Calculated properties

Calculations on orthorhombic VNb2TaO8 (space group Cmm2) with PBEsol yield a volume per atom of 11.3 A^3/atom. Calculations on cubic lutetium dihydride (-1% isotropic strain within the (111) plane) with r2SCAN yield a volume per atom of 10.3 A^3/atom. Experimentally, unstrained LuH2 (Fm-3m) has a volume of 10.62 Å³/atom (diffraction). With GFN1-xTB (tight binding), we obtain for graphite (C) (space group P63/mmc) (+1% biaxial strain in the (0001) plane) a volume per atom of 8.7 A^3/atom. As measured, unstrained C (P63/mmc) has a volume of 8.82 Å³/atom (diffraction). Calculations on orthorhombic PtIrSi2 (space group Pmn21) with PBE yield a volume per atom of 14.9 A^3/atom. Calculations on tetragonal BiSi2NbO8 (space group I-4m2) (+1.5% uniaxial strain parallel to [001]) with PBEsol yield a volume per atom of 11.8 A^3/atom. Calculations on Mg4GaSb (space group R-3m) with PBEsol yield a volume per atom of 23.9 A^3/atom. With LDA, we obtain for PbAl2ZrO6 (space group R32) a volume per atom of 10.1 A^3/atom. Calculations on monoclinic Ta3Co8Al (space group C2/m) (at a pressure of 1.5 GPa) with PET-OMat-S (machine-learned potential) yield a volume per atom of 12.2 A^3/atom.